DFT results

monoclinic Ge₅Si₇C₄ in Pm, at a pressure of 15 GPa by GGA-PBEsol -> volume 14 A^3/atom
FeSn2 in I4/mcm, -0.8% biaxial strain in the (001) plane by GGA-PBEsol -> volume 18 A^3/atom; vs experiment: unstrained FeSn2 (I4/mcm): volume 18.92 Å³/atom (295 K, diffraction)